DFT results

We ran r2SCAN on Ho2Ir2Si (C2/c) and found that its volume per atom is 19.4 Å^3/atom. When Ga2GeSe (I-42d) is calculated with rev-vdW-DF2, the volume per atom is 24.4 Å^3/atom. We ran r2SCAN+rVV10 on double perovskite Ba2ScTaO6 (Fm-3m) and found that its volume per atom is 13.8 Å^3/atom. When ErCuW2O8 (P2/c) is calculated with r2SCAN, the volume per atom is 12.0 Å^3/atom. When ZnAlPS (R3m) is calculated with r2SCAN, the volume per atom is 20.0 Å^3/atom. When SrLa4Pt4 (I4/m) is calculated with r2SCAN, the volume per atom is 30.8 Å^3/atom. When ordered MgTe0.25Se0.5S0.25 (P-4m2) is calculated with HSE06, the volume per atom is 27.0 Å^3/atom. We ran r2SCAN+rVV10 on RhGa15Bi8P8 (C2) and found that its volume per atom is 24.7 Å^3/atom. When Na2SrO2 (P-3m1) is calculated with r2SCAN+rVV10, the volume per atom is 14.9 Å^3/atom. We ran r2SCAN on La2Pd3In4 (Pnma) and found that its volume per atom is 23.0 Å^3/atom. When La4Sb2Te (I-42d) is calculated with r2SCAN+rVV10, the volume per atom is 32.0 Å^3/atom. When Ca2Hg (Pnma) is calculated with r2SCAN+rVV10, the volume per atom is 30.6 Å^3/atom. When Ca2Ag3Ga (Cm) is calculated with r2SCAN, the volume per atom is 22.5 Å^3/atom. When AgMg2InSe4 (Cm) is calculated with HSE06, the volume per atom is 27.3 Å^3/atom. When Cr15Ta16MoO88 (R3m) is calculated with r2SCAN+rVV10, the volume per atom is 14.1 Å^3/atom. When MgIrB (P6_222) is calculated with r2SCAN+rVV10, the volume per atom is 12.5 Å^3/atom. When ordered AgAlSe0.5S1.5 (C2) is calculated with r2SCAN+rVV10, the volume per atom is 21.7 Å^3/atom. We ran HSE06+D3 on ordered Mg0.2Hg0.8Te (I-4m2) and found that its volume per atom is 33.2 Å^3/atom. We ran HSE06 on zincblende GaSb and found that its volume per atom is 28.9 Å^3/atom. When MnOs (Pmma) is calculated with r2SCAN, the volume per atom is 13.4 Å^3/atom. We ran PBEsol on Hf2ZrNi4Si4 (Immm) and found that its volume per atom is 13.8 Å^3/atom. When PdAu6Zn2 (P4_2/mnm) is calculated with r2SCAN, the volume per atom is 16.4 Å^3/atom. We ran r2SCAN+rVV10 on Y3ReC3 (Cmcm) and found that its volume per atom is 16.6 Å^3/atom. When La7Ga16OsO36 (Cm) is calculated with r2SCAN, the volume per atom is 12.7 Å^3/atom. When Bi2OSe2 (C2/m) is calculated with r2SCAN+D4, the volume per atom is 25.6 Å^3/atom. We ran r2SCAN on Nd2NiRuO6 (P21/c) and found that its volume per atom is 12.0 Å^3/atom. We ran r2SCAN on Mg3Ir (P6_3/mmc) and found that its volume per atom is 18.4 Å^3/atom. In the lab, it shows a volume of 18.43 Å³/atom (diffraction). When Si2Se (Cmcm) is calculated with HSE06+D3, the volume per atom is 22.0 Å^3/atom. We ran B3LYP on HP3-SiS2 and found that its volume per atom is 23.9 Å^3/atom. As measured, it has a volume of 21.34 Å³/atom (diffraction). When Nb2Te (C2/m) is calculated with r2SCAN, the volume per atom is 20.9 Å^3/atom. When Ti7TcO8(SO4)8 (P1) is calculated with r2SCAN, the volume per atom is 13.2 Å^3/atom. When kurgantaite SrCaB5O9Cl·H2O is calculated with HSE06, the volume per atom is 10.5 Å^3/atom. In the lab, it shows a volume of 10.34 Å³/atom (diffraction).